DFT results

Q: What does DFT-PBE give for YBiSc2O6 [P-6m2] (2 + 2 superlattice)?
A: The mean electron effective mass is 0.51 m_e.

Task: estimate the DFT-PBEsol result for SnGe3 [Pmn2_1, orthorhombic].
Answer: formation energy 0.0 eV/atom

Task: estimate the DFT-HSE06 result for an isolated sheet of boron monophosphide (bilayer, 180° twist, B on top of B).
Answer: electron affinity 4.6 eV

Task: estimate the MACE-MPA-0 (machine-learned potential) result for Y2TaNbO8 [P2] (1 + 1 superlattice).
Answer: bulk modulus 138 GPa

Q: What does DFT-PBE give for Nb2CN [P-6m2] (2 + 2 superlattice)?
A: The density of states within about 0.4 eV of the Fermi level is 0.497 states/eV per atom.

Q: What does DFT-PBEsol give for Zr2CSe MAX phase?
A: The calculated band gap is 0.0 eV.
In experiments on Zr2CSe (P63/mmc), the band gap is 0 eV (211 MAX phase, hexagonal, metallic, no gap).

Task: estimate the DFT (LDA) result for CuNiInSb [Pm, monoclinic] (m/n superlattice, m = 1, n = 1).
Answer: formation energy -0.1 eV/atom

Task: estimate the GW (G0W0@PBE) result for CuAu-ordered Ga2AsP [P-4m2] (1 + 1 superlattice).
Answer: calculated band gap 1.7 eV
In experiments on GaP0.5As0.5 (alloy, F-43m), the band gap is 2.05 eV.

Q: What does DFT (LDA) give for TiNbCrN3 [P-3m1, trigonal]?
A: The net magnetic moment is 0.3 μB/atom.

Task: estimate the DFT-PBE result for Bi2ScAlO6 [R3, rhombohedral] (m/n superlattice, m = 2, n = 2) (remark: doubtful: it includes the strain energy of another functional's geometry).
Answer: formation energy -2.2 eV/atom

Q: What does PET-OMat-S (machine-learned potential) give for Co6AgIr [P-3m1, trigonal] (m/n superlattice, m = 2, n = 2)?
A: The volume is 12 Å³/atom.

Task: estimate the DFT-PBE result for an isolated sheet of WSSe (bilayer, 0° twist, S at the hollow site) (remark: doubtful).
Answer: electron affinity 3.2 eV

Task: estimate the DFT-PBE result for AlGaNP [Pm, monoclinic] (m/n superlattice, m = 3, n = 3).
Answer: density 3.738 g/cm³, mean distance to the nearest neighbour 2.059 Å, lattice constant a 6.107 Å, lattice constant b 3.514 Å, lattice constant c 17.59 Å and β of the conventional cell 90.01 °

Task: estimate the DFT-r2SCAN result for PbHfN2 [Ima2, orthorhombic].
Answer: formation energy -0.8 eV/atom

Q: What does DFT-PBEsol give for LaYH2O4 [Pm, monoclinic] (m/n superlattice, m = 1, n = 1)?
A: The formation energy is -2.7 eV/atom.

Q: What does HSE06@PBE give for HfZrSn2S4Se4 [P3m1, trigonal] (m/n superlattice, m = 2, n = 2)?
A: The calculated band gap is 1.3 eV.

Q: What does DFT (LDA) give for an isolated sheet of stannic sulfide (bilayer, parallel stacking, S above subsurface S)?
A: The ionization energy is 6.9 eV.

Task: estimate the mBJ result for Cd3ZnTeSSe2 [Pm] (3 + 3 superlattice) (remark: doubtful: the cells may differ in a second way, such as a distortion that only some of them made, so their differences needn't come from the stated change).
Answer: hole mass (harmonic mean over directions) 0.542 m_e

Q: What does DFT-r2SCAN give for ZnCdS2 [P4/mmm, tetragonal] (m/n superlattice, m = 1, n = 1)?
A: The density of states within about 0.4 eV of the Fermi level is 0.066 states/eV per atom.

Task: estimate the WC result for PdNiSTe [P3m1, trigonal].
Answer: density of states within about 0.4 eV of the Fermi level 0.596 states/eV per atom

Task: estimate the DFT-PBEsol result for YScIn2Al2N6 [P3m1, trigonal] (m/n superlattice, m = 2, n = 2).
Answer: volume 11 Å³/atom

Task: estimate the DFT-PBEsol result for In2GaAlAs2P2 [Cm, monoclinic] (m/n superlattice, m = 2, n = 2).
Answer: density 4.648 g/cm³, mean distance to the nearest neighbour 2.437 Å, lattice constant a 13.55 Å, lattice constant b 4.081 Å, lattice constant c 7.061 Å and β of the conventional cell 100.1 °

Task: estimate the DFT-HSE06 result for an isolated sheet of zirconium disulphide (two monolayers stacked with a 180° twist, sulfur above deeper-lying sulfur).
Answer: calculated band gap 1.8 eV

Q: What does DFT-PBEsol give for AuPd2 [P-3m1]?
A: The formation energy is 0.0 eV/atom.